Simulation summary

DFT-PBE gives FeNbO4 (space group Cmmm) (remark: not the ground state) a maximum local spin moment of 3.727 μB.

DFT-r2SCAN gives Li4Ag2V3F18 (space group C2/m) a maximum local spin moment of 0.990 μB.

DFT-r2SCAN gives PbFeCO4 (space group Cmce) a maximum local spin moment of 3.650 μB.

DFT-PBEsol gives manganese selenide (MnSe) (space group #166) (-0.75% (0001) biaxial strain) a maximum local spin moment of 4.059 μB.

As measured, Ca2Mn3O8 (C2/m) has an ordered moment of 2.5 μB (for Mn, 4 K, neutron powder diffraction). DFT-r2SCAN predicts that Ca2Mn3O8 (space group #12) has a maximum local spin moment of 2.920 μB.

rVV10 gives VMoSSe3 (space group #156) a maximum local spin moment of 0.923 μB.

DFT-r2SCAN gives Co2Tc2O7 (space group #141) a maximum local spin moment of 2.690 μB.

PBE+U gives Gd3La5Ir2Pb2 (space group #216) a maximum local spin moment of 6.970 μB.